DFT results

BEEF-vdW gives SnWS4 (P2/m, monoclinic) (remark: without LO-TO splitting) an ω_max(Γ) of 345 cm-1.

DFT (PBEsol) predicts that MnAu5 (P-62m) (at 6 GPa) (remark: without LO-TO splitting) has an ω_max(Γ) of 188 cm-1.

DFT (r2SCAN) predicts that LaTiPt2Zn (I-4m2, tetragonal) (biaxially strained by +2.25% in the (100) plane) (remark: without LO-TO splitting) has an ω_max(Γ) of 224 cm-1.

hybrid DFT (HSE06) predicts that VNb4N5 (P-6m2, hexagonal) (remark: without LO-TO splitting) has an ω_max(Γ) of 663 cm-1.

CHGNet 0.3.0 (machine-learned potential) gives SrAg5 (P6/mmm, hexagonal) (biaxially strained by +1.5% in the (11-20) plane) (remark: without LO-TO splitting) an ω_max(Γ) of 171 cm-1.

HISS predicts that Ir4Bi4TeSe3 (R3, rhombohedral) (remark: without LO-TO splitting) has an ω_max(Γ) of 228 cm-1.

r2SCAN+D3(BJ) predicts that LiNbO3-type magnesium metatitanate (R3c, rhombohedral) (remark: without LO-TO splitting) has an ω_max(Γ) of 804 cm-1. Measurements on MgTiO3 (R-3) find a highest zone-centre phonon of 714 cm⁻¹ (powder, 293 K, Raman spectroscopy).

DFT (r2SCAN) predicts that Pd5Al7 (I4mm) (remark: without LO-TO splitting) has an ω_max(Γ) of 361 cm-1.

DFT (r2SCAN) predicts that In2Al3PAs4 (I-4m2, tetragonal) (remark: without LO-TO splitting) has an ω_max(Γ) of 412 cm-1.

DFT-LDA predicts that barium monoxide (P6_3/mmc, hexagonal) (remark: without LO-TO splitting) has an ω_max(Γ) of 278 cm-1. When BaO (Fm-3m) is measured, the highest zone-centre phonon is 146 cm⁻¹ (infrared TO mode).

DFT (PBEsol) predicts that Ag2CdGeS4 (I-4, tetragonal) (biaxially strained by +2.25% in the (001) plane) (remark: without LO-TO splitting) has an ω_max(Γ) of 355 cm-1.

DFT (r2SCAN) predicts that CsScS2 (P63/mmc) (remark: without LO-TO splitting) has an ω_max(Γ) of 363 cm-1.

SevenNet-0 (machine-learned potential) predicts that LaAuCu2 (R3m, rhombohedral) (remark: without LO-TO splitting) has an ω_max(Γ) of 189 cm-1.

DFT (r2SCAN) gives Na2CdPbS2Se2 (Fmm2, orthorhombic) (remark: without LO-TO splitting) an ω_max(Γ) of 288 cm-1.

DFT (PBEsol) predicts that Cs2SrZnI2Br4 (I4/mmm, tetragonal) (remark: without LO-TO splitting) has an ω_max(Γ) of 165 cm-1.

PET-OMAD-S (machine-learned potential) gives BaAl2H2 (P-3m1, trigonal) (remark: without LO-TO splitting) an ω_max(Γ) of 1357 cm-1.